CaSrTa2O6 (P4/mmm) by r2SCAN meta-GGA → formation enthalpy -3.1 eV/atom
TiAuCu2 (P4/mmm), -3% biaxial strain in the (001) plane by GGA-PBE → average DOS within approximately ±0.2 eV of the Fermi level 0.716 states/eV per atom, spin polarisation in the vicinity of the Fermi level 22.67 %, largest single-site spin moment (m_max) 0.353 μ_B
lead cadmium sulfide (PbCdS2) (No. 156), at 1 GPa by GGA-PBEsol (remark: doubtful) → hole conductivity effective mass (directional harmonic mean) 0.717 mₑ
nickel (Ni) (No. 225) by GGA-PBE → volume per atom 11 Å³/atom [experiment: volume = 10.94 Å³/atom (diffraction)]
Cd2ZnSeTe2 (No. 156), +1.5% biaxial strain in the (0001) plane, other dimensions held by GGA-PBEsol → hole conductivity effective mass (directional harmonic mean) 0.134 mₑ, ΔE vs. the undeformed cell 3.887 meV atom⁻¹, average in-plane stress (tensile positive) 1.519 GPa
GaAlPBi (No. 1) by GGA-PBE → formation enthalpy -0.1 eV/atom
Mn (I4/mmm) by GGA-PBEsol → calculated energy gap 0.0 eV [experiment: Mn (β, P4132): band gap = 0 eV (metallic, no gap)]
ruthenium tungsten oxide (RuWO5) (No. 51) by GGA-PBE (remark: doubtful) → average DOS within approximately ±0.4 eV of the Fermi level 0.219 states/eV per atom
tantalum tungsten molybdenum phosphide (TaWMo2P4) (No. 25), +0.8% biaxial strain in the (001) plane by RPBE → volume per atom 15 Å³/atom
CaHfO2S (No. 123) by SevenNet-l3i5 (machine-learned potential) (remark: without LO-TO splitting) → highest Γ-point phonon frequency 487 cm^-1
TlAlPAs (No. 156) by GGA-PBEsol → calculated energy gap 0.2 eV
RhCu2Al6 intermetallic (No. 10) by r2SCAN meta-GGA → volume per atom 16 Å³/atom
SnSTe (P3m1) by rVV10 → density 5.502 g/cm^3, average nearest-neighbor distance 2.821 Å, a-axis length 3.947 Å, c lattice constant 24.91 Å, average Sn-site bond length (first coordination sphere) 2.796 Å
Ge2N2O (No. 36) by GGA-PBE → frequency of the lowest Γ-point optical mode (negative values denote imaginary frequencies) 136.2 cm^-1, mean high-frequency relative permittivity 4.145, long-wavelength refractive index n_∞ averaged over polarisation directions 2.036 [experiment: Ge2N2O (phase not stated): refractive index = 1.8 (film, GeO2 layer nitrided by long ammonia anneal)]
NbReS4 (P-6m2), at 2 GPa by rev-vdW-DF2 → a-axis length 3.254 Å, c lattice constant 11.56 Å, density 6.381 g/cm^3, average nearest-neighbor distance 2.429 Å, avg. NN distance at the Nb site (6 neighbors) 2.458 Å
potassium scandium tin oxide (KScSn2O6) (No. 25) by GGA-PBE (remark: doubtful) → hole conductivity effective mass (directional harmonic mean) 3.140 mₑ
barium orthostannate (Ba2SnO4) (No. 139) by GGA-PBE → volume per atom 17 Å³/atom [experiment: volume = 16.17 Å³/atom (diffraction)]
SrHg2 (P6/mmm) by DFT-LDA → average DOS within approximately ±0.2 eV of the Fermi level 0.599 states/eV per atom, ν_VRH 0.309, aggregate compressional wave velocity V_P 3.104 km/s, polycrystalline transverse sound velocity 1.631 km/s, Debye temperature Θ_D from the average sound velocity 185.2 K
SnSiSe4 (No. 5), -4.5% biaxial strain in the (010) plane by HSE06@PBE → calculated direct gap E_g,dir 1.574 eV
InGaNAs (No. 156) by LDA+SOC → average DOS within approximately ±0.2 eV of the Fermi level 0.097 states/eV per atom
Zn3SeTe2 (No. 164) by GGA-PBE → volume per atom 22 Å³/atom
InS (Fm-3m) by SCAN (remark: doubtful: it includes the strain energy of another functional's geometry) → relative total energy (Pnnm phase taken as zero) 174.3 meV atom⁻¹
Cd6S5Se (No. 8), +3% biaxial strain in the (001) plane by RPBE → calculated direct gap E_g,dir 0.970 eV
zirconium titanium nitride (ZrTiN2) (No. 10), +1.2% uniaxial strain along [001] by GGA-PBEsol → volume per atom 11 Å³/atom